{"formula": "Fr₂NbOF₅", "sg": "I4mm, #107", "case": "ε_[100] = -4.5%, uniaxial", "xc": "DD-r²SCANH", "calculated smallest direct gap [eV]": 9.160}
{"formula": "Ca₂AsCl", "sg": "P4/mmm, #123", "xc": "r²SCAN0", "calculated smallest direct gap [eV]": 1.677}
{"formula": "CdAlGaSe₃Te", "sg": "P1, #1", "case": "+1.5% equibiaxial strain in (100)", "xc": "r²SCAN+SOC", "calculated smallest direct gap [eV]": 1.958}
{"formula": "Zn₂HfO₄ (zinc hafnium oxide)", "sg": "C2/m, #12", "case": "(010)-plane biaxial strain: +1%, cell clamped out of plane", "xc": "r2SCAN meta-GGA", "calculated smallest direct gap [eV]": 3.260}
{"formula": "BaSrNF", "sg": "R3m", "xc": "DFT-LDA", "calculated smallest direct gap [eV]": 1.816}
{"formula": "Na2YBiO4", "sg": "P2/m", "xc": "r²SCANh", "calculated smallest direct gap [eV]": 3.444}
{"formula": "8H-SiC", "sg": "P63mc", "case": "at 7.5 GPa", "xc": "HSE06 hybrid DFT", "calculated smallest direct gap [eV]": 3.885, "measured": "SiC (cubic, F-43m) at ambient pressure: smallest direct gap 6.0 eV (300 K)"}
{"formula": "Ba₄SiGeS₄Se₄", "sg": "Pm, #6", "case": "ε_[010] = -0.75%, uniaxial", "xc": "optPBE-vdW", "calculated smallest direct gap [eV]": 2.164}
{"formula": "Ga2O3", "sg": "Ia-3", "xc": "MGGAC", "calculated smallest direct gap [eV]": 3.693, "measured": "Ga2O3 (β, C2/m): smallest direct gap 4.9 eV (ARPES)"}
{"formula": "YSc₂In₂N₅ (yttrium scandium indium nitride)", "sg": "I4/mmm, #139", "xc": "optB86b-vdW", "calculated smallest direct gap [eV]": 0.506}
{"formula": "Mg₂CdHgSe₄ (magnesium cadmium mercury selenide)", "sg": "Pm, #6", "xc": "HSE06 hybrid DFT", "calculated smallest direct gap [eV]": 1.740}
{"formula": "ordered Cd₀.₁₂₅Zn₀.₈₇₅O", "sg": "P3m1, #156", "xc": "WC", "calculated smallest direct gap [eV]": 0.252}
{"formula": "magnesium sulfate", "sg": "I4̄, #82", "xc": "HSE06 hybrid DFT", "calculated smallest direct gap [eV]": 7.436}
{"formula": "Ba4CaSe5", "sg": "I4/mmm", "case": "on the lattice of Ba4CaTe5", "xc": "rVV10", "calculated smallest direct gap [eV]": 1.920}
{"formula": "ordered Sc₀.₂₅Al₀.₇₅N", "sg": "R3m, #160", "case": "+0.75% equibiaxial strain in (0001)", "xc": "TASK", "calculated smallest direct gap [eV]": 4.327}
{"formula": "KGaSnS₄ (potassium gallium tin sulfide)", "sg": "I4̄, #82", "case": "+0.75% equibiaxial strain in (001)", "xc": "CAM-B3LYP", "calculated smallest direct gap [eV]": 6.159, "measured": "unstrained KGaSnS4 (cubic, Pa-3): band gap 2.1 eV"}
{"formula": "ScAgSe2", "sg": "R3m", "case": "+3% uniaxial strain along [0001], other dimensions held", "xc": "HSE06 hybrid DFT", "calculated smallest direct gap [eV]": 2.182}
{"formula": "Cd₂Mg₂S₃Se", "sg": "Pmm2, #25", "case": "at 3 GPa", "xc": "optPBE-vdW", "calculated smallest direct gap [eV]": 1.855}
{"formula": "chalcopyrite magnesium silicon nitride", "case": "(001)-plane biaxial strain: +3%, cell clamped out of plane", "xc": "vdW-DF2", "calculated smallest direct gap [eV]": 3.826, "measured": "MgSiN2 (Pna21): smallest direct gap 6.35 eV (film, optical transmittance)"}
{"formula": "Na₂AgF₃ (sodium silver fluoride)", "sg": "Immm, #71", "xc": "r²SCAN+SOC", "calculated smallest direct gap [eV]": 2.638}
{"formula": "tin monoxide", "sg": "Pmn2₁, #31", "xc": "HSE06 hybrid DFT", "calculated smallest direct gap [eV]": 2.772, "measured": "SnO (P4/nmm): smallest direct gap 2.5 eV"}
{"formula": "Sr₂TeI₂", "sg": "P3̄m1, #164", "case": "+2% equibiaxial strain in (0001)", "xc": "rVV10", "calculated smallest direct gap [eV]": 2.985}
{"formula": "Ca2NI", "sg": "P63/mmc", "case": "+3% biaxial strain in the (10-10) plane, other dimensions held", "xc": "DFT (PBEsol)", "calculated smallest direct gap [eV]": 2.178}
{"formula": "Ba2BiSbO6", "sg": "C2/m", "case": "+3% uniaxial strain along [100], other dimensions held", "xc": "BLYP+D3", "calculated smallest direct gap [eV]": 1.792}
{"formula": "MgCd₂PClI₂", "sg": "Pm, #6", "case": "using the MgCd₂AsClI₂ cell parameters", "xc": "EV93", "calculated smallest direct gap [eV]": 2.054}
{"formula": "In2AlAs2Sb", "sg": "Imm2", "xc": "DFT-LDA", "remark": "doubtful: the gap is so narrow that the bands may be crossed or inverted", "calculated smallest direct gap [eV]": 0.069}
{"formula": "chalcostibite copper antimony disulfide", "sg": "Pnma, #62", "case": "-1.2% equibiaxial strain in (100)", "xc": "HSE06 hybrid DFT", "calculated smallest direct gap [eV]": 1.718, "measured": "unstrained CuSbS2 (orthorhombic chalcostibite, Pnma): smallest direct gap 1.41 eV (powder, UV-VIS-NIR diffuse reflectance)"}
{"formula": "ordered MgAs₀.₅P₃.₅", "sg": "P1, #1", "case": "-2% equibiaxial strain in (001)", "xc": "PBEsol0+SOC", "calculated smallest direct gap [eV]": 1.691, "strain-induced change in total energy [meV atom⁻¹]": 6.171, "mean biaxial stress (tension positive) [GPa]": -2.587}
{"formula": "Ge6SSeTe4", "sg": "P3m1", "xc": "rVV10", "calculated smallest direct gap [eV]": 0.807}
{"formula": "Cs₂Na₂SeTe", "sg": "P4mm, #99", "xc": "HSE06 hybrid DFT", "calculated smallest direct gap [eV]": 2.899}
{"formula": "CdZn₃S₂Se₂", "sg": "R3m, #160", "case": "using the MgZn₃S₂Se₂ cell parameters", "xc": "GW (G0W0@HSE06)", "calculated smallest direct gap [eV]": 2.313}
{"formula": "Be₂Hg₂ZnS₅ (beryllium mercury zinc sulfide)", "sg": "I4̄m2, #119", "case": "ε_[110] = -3.6%, uniaxial", "xc": "DD-PBE0", "calculated smallest direct gap [eV]": 1.957}